First-principles data

When Mg2Ta2V2O9 (space group P-3c1) (ion: Cu, by: interstitial, directions: 1) is calculated with HSE06 (on a learned potential's structures, which DFT didn't relax again where its forces were small, with any size correction from that potential's own relaxations, and in HSE06's lattice), the HSE06 diffusion barrier for interstitial copper along the most favourable path is 1.45 eV.
We ran GW (G0W0@r2SCAN) on Be₆BPO₄N₄ (space group Pmn2₁) (start: r²SCAN) and found that its calculated energy gap is 7.44 eV.
We ran DFT (r2SCAN) on calcite-type AlBO₃ and found that its bulk modulus B is 227 GPa. In the lab, it shows a bulk modulus of 207.2 GPa (synchrotron powder XRD in a diamond anvil cell at room temperature).
When ScSeS (space group Pnma) is calculated with r2SCAN+rVV10, the net spin moment is 0.00 μB per atom.
When YbNiSn (space group Pnma) is calculated with DFT (r2SCAN), the V/N is 20.0 A^3/atom. When it is measured, the volume is 19.56 Å³/atom (diffraction).
When CaGe (space group Pnma) is calculated with DFT (r2SCAN), the crystal density is 3.81 g/cm³, the E_hull (compound itself excluded from the hull) is 16 meV/atom, the cohesive energy (E_coh) is 3.73 eV atom⁻¹ and the total DOS at the Fermi energy is 0.31 per eV per atom.
We ran r2SCAN+rVV10 on Ta₂Te₃S (space group P-3m1) and found that its crystal density is 8.40 g/cm³, its E_hull (compound itself excluded from the hull) is 71 meV/atom, its cohesive energy (E_coh) is 5.11 eV atom⁻¹ and its total DOS at the Fermi energy is 0.42 per eV per atom.
When Ag₁₁Cd₆HfSn₅MoTe₁₂Se₁₂ (space group P1) is calculated with hybrid DFT (HSE06), the calculated energy gap is 0.34 eV.